First-principles data

We ran LDA (VWN) on RbNaZn2As2 in No. 164 (on the lattice of RbNaZn2P2) and found that its computed Eg is 0.33 eV. When TiFe in No. 65 is calculated with r2SCAN meta-GGA (remark: doubtful), the mean atomic volume is 13.6 Å³ per atom. When TiFe (Pm-3m) is measured, the volume is 13.18 Å³/atom (diffraction). When Ta4Mo in No. 166 is calculated with HSE06 hybrid DFT, the mean atomic volume is 17.5 Å³ per atom. When BaCaPF in No. 129 is calculated with r2SCAN+SOC, the mean atomic volume is 25.8 Å³ per atom. We ran SCAN on HfAlSe in No. 129 (on the lattice of HfGaSe) and found that its electronic density of states near the Fermi level (within about 0.2 eV) is 0.399 states/eV per atom. When Cd3S2Se in No. 36 is calculated with GW (G0W0@HSE06), the computed Eg is 2.31 eV. When LuTaO4 (lutetium tantalate) in No. 63 is calculated with r2SCAN meta-GGA (remark: doubtful), the hole effective mass mh* harmonically averaged over directions is 2.336 m₀. When ZnRhF6 in No. 148 is calculated with CHGNet 0.3.0 (machine-learned potential) (remark: without LO-TO splitting), the highest-frequency Γ mode without LO–TO splitting is 549 cm^-1. We ran MACE-MPA-0 (machine-learned potential) on BaGaAlSe4 in No. 125 (+0.75% biaxial strain in the (001) plane) and found that its mean atomic volume is 30.5 Å³ per atom. When antiperovskite SnY3C is calculated with r2SCAN meta-GGA, the mean atomic volume is 23.3 Å³ per atom. We ran DFT (PBEsol) on KIn2F7 in Cmmm and found that its static dielectric constant κ is 10.7. When Ca5Mg in P-6m2 is calculated with HSEsol+SOC, the electronic density of states near the Fermi level (within about 0.2 eV) is 0.978 states/eV per atom. We ran DFT (PBEsol) on Pt3P2 in No. 115 and found that its bulk resistivity × MFP, c direction is 12.53 10⁻¹⁶ Ω m². When In4AlP5 in No. 119 is calculated with GW (G0W0@r2SCAN), the computed minimum direct band gap is 1.770 eV. In experiments on Al0.2In0.8P (P63mc), the band gap is 1.8 eV (nanostructure, 300 K, broad cathodoluminescence peak assigned to the shell). When Ga4NP2As in I-42m (+5.4% shear strain between [110] and [001]) is calculated with DD-r2SCANH, the computed minimum direct band gap is 1.404 eV. When Cr3Si-type Nb3Sb (at 2 GPa) is calculated with DFT (PBEsol) (remark: without LO-TO splitting), the highest-frequency Γ mode without LO–TO splitting is 254 cm^-1. When Nb3Sb (Pm-3n) at ambient pressure is measured, the highest zone-centre phonon is 264.6 cm⁻¹ (single crystal, 33 K, Raman scattering).